Benchmark for C8H8AgN3O3 (P-1)

Volume
- lab: 10.18 Å³/atom (293 K, diffraction)
- calculated, r²SCAN+rVV10: 9.64 Å³/atom